compound & symmetry & case & method & remark & result & experiment \\
\hline
MoH2F8 & Cmc21 & - & HSE06 & - & calculated least direct gap 5.42 eV & - \\
LiInSe2 & P-4m2 & - & r2SCAN & - & calculated least direct gap 1.70 eV & LiInSe2 (Pna21): band gap 2.86 eV \\
LaBiFe2O6 & R3 & - & HSE06 & - & calculated least direct gap 3.44 eV; density 7.53 g/cm³; energy above competing phases 27 meV/atom & LaBiFe2O6 (orthorhombic perovskite, Pnma): band gap 2.17 eV (ceramic, UV-Vis-NIR diffuse reflectance) \\
NaC4O3N2H4Br & C2/c & - & HSE06 & - & calculated least direct gap 4.44 eV & - \\
HfTc2O6 & C2/m & - & HSE06 & - & calculated least direct gap 2.83 eV & - \\
Cs14(Te3)(PO4)4 & P1 & - & HSE06 & - & calculated least direct gap 1.95 eV; calculated band gap with spin-orbit coupling 1.59 eV & - \\
BaHfSnTe5 & P-1 & - & r2SCAN & - & calculated least direct gap 1.05 eV & - \\
Cu3ScO6 & P2_1/c & - & r2SCAN & - & calculated least direct gap 1.08 eV & - \\
GaAlS3 & Cc & - & HSE06 & - & calculated least direct gap 3.43 eV & - \\
AgCo(SeO3)2 & P2_1/c & - & r2SCAN+U & - & calculated least direct gap 0.61 eV & - \\
Zn3FeO4 & P21 & - & r2SCAN+U & - & calculated least direct gap 0.14 eV & - \\
SnSb2Se3S & Pnma & - & r2SCAN+rVV10 & - & calculated least direct gap 0.91 eV & - \\
Be4O2(CON2) & Amm2 & - & HSE06 & - & calculated least direct gap 5.60 eV & - \\
epsilon-Tm2S3 & - & - & r2SCAN & 4f levels left out & calculated least direct gap 3.17 eV & - \\
Mg2TaO4 & Cm & spin-unpolarized & r2SCAN & - & calculated least direct gap 0.60 eV & - \\
AgScMoO5 & P212121 & - & r2SCAN & - & calculated least direct gap 2.52 eV & - \\
Sr2VO4F & C2/c & - & r2SCAN & - & calculated least direct gap 4.39 eV & - \\
Cu2SnPS4F & P2 & - & r2SCAN+rVV10 & - & calculated least direct gap 0.96 eV & - \\
BrF3 & Cmc2_1 & - & HSE06 & - & calculated least direct gap 4.37 eV & - \\
FeGeO3(OH) & Cc & - & HSE06 & - & calculated least direct gap 3.60 eV; calculated band gap with spin-orbit coupling 3.52 eV & - \\
Tl2CuF6 & I-4m2 & - & HSE06 & - & calculated least direct gap 3.76 eV; density 6.23 g/cm³; energy above competing phases 47 meV/atom & - \\
Y2Ni2O5 & P-1 & - & r2SCAN+U & - & calculated least direct gap 1.79 eV & - \\
CoIrO3 & P-1 & - & r2SCAN+U & - & calculated least direct gap 0.35 eV & - \\
Be4Ni3Al5O16 & P-1 & - & HSE06 & - & calculated least direct gap 2.44 eV; density 4.35 g/cm³; energy above competing phases 46 meV/atom & - \\